Computed values

- Ru1 Sb1 Tc1 Ti1 in P4_2/mmc: r2SCAN+rVV10 net spin moment 0.00 μ_B/atom
- NH3BH3 in Pmn21: r2SCAN+rVV10 net spin moment 0.00 μ_B/atom
- Bi1 F1 Na6 Te1 in F-43m: DFT-r2SCAN volume per atom 24.6 A^3/atom
- H5 Na5 O4 in C2: DFT-r2SCAN theoretical density 2.11 g/cc, energy relative to competing phases 10 meV/atom, atomisation energy per atom 3.30 eV atom⁻¹
- Ga1 Pt1 Tm1 in Pnma: PBEsol, harmonic upper edge of the PBEsol phonon spectrum 214 cm-1, most negative imaginary-mode wavenumber calculated with the PBEsol functional (0 if none) 0 cm-1, lowest non-acoustic phonon frequency at Γ using the PBEsol functional (negative values denote imaginary modes) 46 cm-1, average Pt vibrational frequency (PBEsol) 97 cm-1, PBEsol rms displacement of Pt along one axis at 298 K 0.083 Å, PBEsol rms displacement of Pt along one axis at 0 K 0.0324 Å
- Br1 F1 Pd1 in P2/c: DFT-HSE06 theoretical Eg^dir 1.92 eV
- Cl1 I2 Ir1 in C2/m: r2SCAN+rVV10 theoretical density 6.68 g/cc, energy relative to competing phases 17 meV/atom, atomisation energy per atom 3.32 eV atom⁻¹
- Cu3Te2 in P4mm: r2SCAN+rVV10 ΔEf -0.04 eV atom⁻¹
- Cs2NaVCl6 in Fm-3m: r2SCAN+rVV10 volume per atom 26.9 A^3/atom [measured: volume 27.72 Å³/atom (296 K, diffraction)]
- O6 Te1 W1 in P2_1/c: a calculation of effective masses (r2SCAN on HSE06's structure, without spin-orbit coupling) average hole effective mass 2.69 m_0, electron density-of-states effective mass 0.72 m_0, m*e along the lightest axis 0.49 m_0, heaviest principal electron mass 0.53 m_0, CB to CB+1 separation ΔE at the CBM k-point 1.15 eV, DOS effective mass md* for holes 4.22 m_0
- H2 Mo1 Ta2 in C2/m: DFT-r2SCAN volume per atom 11.3 A^3/atom
- C2 Ta3 in R-3m: DFT-r2SCAN theoretical density 14.81 g/cc, energy relative to competing phases 3 meV/atom, atomisation energy per atom 8.53 eV atom⁻¹, N(EF) 0.24 per eV per atom
- Ba1 Cs1 F6 Lu1 in R3: DFT-HSE06 theoretical band-gap energy 8.40 eV
- F7 Zn3 in Cmmm: r2SCAN+rVV10 theoretical density 4.34 g/cc, atomisation energy per atom 3.39 eV atom⁻¹, N(EF) 0.329 per eV per atom
- Ni2 P1 Sn1 in Pnma: DFT-r2SCAN theoretical density 7.65 g/cc, energy relative to competing phases -2 meV/atom, atomisation energy per atom 4.38 eV atom⁻¹, N(EF) 0.30 per eV per atom
- Ba3 F1 N4 Re1 in I4/mcm: DFT-r2SCAN theoretical density 6.81 g/cc, energy relative to competing phases -140 meV/atom, atomisation energy per atom 5.33 eV atom⁻¹
- B4 Rh2 Sc1 Y1 in Pmn2_1: DFT-PBE theoretical density 6.60 g/cc, energy relative to competing phases 22 meV/atom, atomisation energy per atom 6.34 eV atom⁻¹, N(EF) 0.13 per eV per atom
- Ca3 Ga2 O8 Ti1 in Pc: DFT-r2SCAN net spin moment 0.00 μ_B/atom
- Ca1 O4 Pb1 Sr2 in Fmm2: DFT-r2SCAN volume per atom 16.6 A^3/atom
- Pr3Ga5O12 in Ia-3d: DFT-PBEsol (remark: 4f moments left out) net spin moment 0.00 μ_B/atom
- Ba1 Cd1 Li8 in C2/m: r2SCAN+rVV10 maximum local magnetic moment 0.07 μB, μ0M 0.01 T, Fermi-level spin polarization magnitude 16 %
- BaCaZnP2 in Cmc21: DFT-r2SCAN electronic dielectric constant used for the polaron calculation 8.81, static dielectric constant used in the polaron calculation 17.4
- orthorhombic V2O5 in Pmmn: r2SCAN+rVV10 theoretical density 3.50 g/cc, atomisation energy per atom 5.94 eV atom⁻¹ [measured: density 3.36 g/cm³ (293 K), cohesive energy 5.56 eV per atom]
- Pa1 Ru1 Sn1 in C2/m: r2SCAN, from the Fermi surface ⟨ħω_p⟩ 0.42 eV